Simulation summary

LaCeIr4P4 in #99 by r2SCAN → shear modulus of elasticity 90 GPa, tensile modulus 233 GPa
NaBiSnS4 in Pnma by r2SCAN → formation energy from the elements -0.68 eV atom⁻¹
BaTc2As2 in #139 by r2SCAN+rVV10 (remark: the magnetic order is undecided) → maximum local moment m_max 0.75 μ_B, saturation magnetization 0.18 T, absolute DOS spin polarization at EF 7 %, magnetic energy difference ΔE = E_other − EFM (lowest-energy other order) 1 meV per magnetic atom
CaBiO2Cl in #38 by r2SCAN+rVV10 → formation energy from the elements -2.25 eV atom⁻¹
3C-BaRuO3, spin-restricted by r2SCAN → compression modulus 186 GPa
Ni3Bi2S2 in #12 by r2SCAN+rVV10 → calculated band gap 0.00 eV [experiment: band gap 0 eV (a metal, no gap)]
TlRh2SbO6 in #148 by r2SCAN+rVV10 → shear modulus of elasticity 32 GPa, tensile modulus 83.5 GPa
Mg2Mn2AsCl5 in #164 by r2SCAN+U+rVV10 → mass per unit volume 3.10 g/cm3, energy relative to the most stable decomposition products -19 meV atom⁻¹
CsLuI3 in #194 by HSE06 → atomic volume 44.1 Å^3/atom
MnNiBi in #129 by r2SCAN+rVV10 → maximum local moment m_max 3.99 μ_B, saturation magnetization 0.95 T, absolute DOS spin polarization at EF 18 %, magnetic energy difference ΔE = E_other − EFM (lowest-energy other order) 49 meV per magnetic atom
NaVO2 in R-3m by r2SCAN+rVV10 → maximum local moment m_max 1.44 μ_B, saturation magnetization 0.00 T, magnetic energy difference ΔE = E_other − EFM (lowest-energy other order) -35 meV per magnetic atom [experiment: NaVO2 (C2/m): ordered moment 0.98 μB (powder, for V)]
Cs2RbBiF6 in #14 by r2SCAN → mass per unit volume 4.81 g/cm3, energy relative to the most stable decomposition products -5 meV atom⁻¹, energy of cohesion 3.81 eV atom⁻¹
KAlS2 in C2/c by PBE → formation energy from the elements -1.30 eV atom⁻¹
MnV2O7 in #5 by r2SCAN+U → mass per unit volume 3.59 g/cm3
Cs2Si2S5 in #121 by DD-RSH-CAM with spin-orbit coupling → calculated band gap 5.09 eV
Fe3Pd in #223 by PBE → formation energy from the elements 0.07 eV atom⁻¹
Ti2FeCo2Sb2 in #115 by r2SCAN → mass per unit volume 8.00 g/cm3, energy of cohesion 4.44 eV atom⁻¹, density of states at the Fermi level 0.254 per eV per atom
PbLuAgF6 in #149 by HSE06 → magnetic moment 0.00 μB/atom
AgMoF8 in #119 by HSE06 → calculated Eg (direct) 2.85 eV, mass per unit volume 4.06 g/cm3
L10 MnAl by PBEsol+DMFT at 600 K with a fixed double counting, paramagnetic → gap in the paramagnetic DMFT spectral function 0.0 eV, largest instantaneous local magnetic moment along one axis from DMFT 2.98 μ_B, maximum persistent local magnetic moment along one axis in the paramagnetic state (DMFT) 2.6 μ_B
InSb in #12 by r2SCAN → mass per unit volume 7.01 g/cm3, energy relative to the most stable decomposition products 213 meV atom⁻¹, energy of cohesion 2.51 eV atom⁻¹, density of states at the Fermi level 0.36 per eV per atom [experiment: InSb (cubic, F-43m): density 5.78 g/cm³; InSb (zincblende, F-43m): cohesive energy 2.8 eV per atom]
TaVRu2 in #225 by r2SCAN → mass per unit volume 12.15 g/cm3, energy relative to the most stable decomposition products 45 meV atom⁻¹, energy of cohesion 6.65 eV atom⁻¹, density of states at the Fermi level 0.22 per eV per atom
Ag2Se in #57 by r2SCAN+D4 → formation energy from the elements -0.12 eV atom⁻¹ [experiment: Ag2Se (P212121): formation enthalpy -37.67 kJ/mol]
Pt5IrO8 in #115 by r2SCAN (remark: the magnetic order is undecided) → maximum local moment m_max 0.41 μ_B, saturation magnetization 0.07 T, absolute DOS spin polarization at EF 2 %, magnetic energy difference ΔE = E_other − EFM (lowest-energy other order) 3 meV per magnetic atom